DFT results

Crystal, Space group, Case, Theory, Remark, Result, experiment
NbPtS4, C2/m, at 3 GPa, PBE+D3(BJ), -, V/N 18.6 Å3/atom, -
ZrSiO4, F-43m, -, LAK, without LO-TO splitting, ω_max(Γ) 1074 1/cm, "ZrSiO4 (zircon, tetragonal, I41/amd): highest zone-centre phonon 1008 cm⁻¹ (Raman spectroscopy)"
BaPI, Cc, -, PET-OMat-S (machine-learned potential), -, min. optical phonon freq. at Γ (imag. as negative) 32.16 1/cm, -
SnSiGeO₆, P1, "-4.5% (001) biaxial strain, out-of-plane dimension fixed", DFT (r2SCAN), -, average nearest-neighbor distance 1.692 Å; shortest bond length from Ge to its first coordination sphere 1.725 Å; longest Ge bond length in the first coordination shell 1.753 Å, -
SrC₂N₂S₂, C2/c, -, HSE06@PBE, -, calculated direct band gap 5.085 eV, -
Rb₂Se₃, Cc, with the lattice vectors of K₂Se₃, DFT-PBEsol, -, average nearest-neighbor distance 2.778 Å; mean distance between the Rb site and its first-shell neighbors 3.445 Å, -
Ca2PbCl6, P-3m1, -, hybrid DFT (HSE06), -, calculated direct band gap 5.259 eV, -
BaSrNiAsO₆, P4/nmm, -, PET-OMat-S (machine-learned potential), -, K_0 119 GPa, -
Ge3C2Si, P63/mmc, -, DFT (r2SCAN), -, V/N 12.8 Å3/atom, -
NaSr₂SiI, P4mm, -, PET-MAD-S 1.6 (machine-learned potential), -, formation enthalpy -0.72 eV atom⁻¹, -
ScLuAl2O6, I-42m, -, MACE-MPA-0 (machine-learned potential), -, V/N 9.7 Å3/atom, -
ordered AlAs₀.₅Sb₀.₅, R3m, -, DFT (r2SCAN), -, formation enthalpy -0.40 eV atom⁻¹, -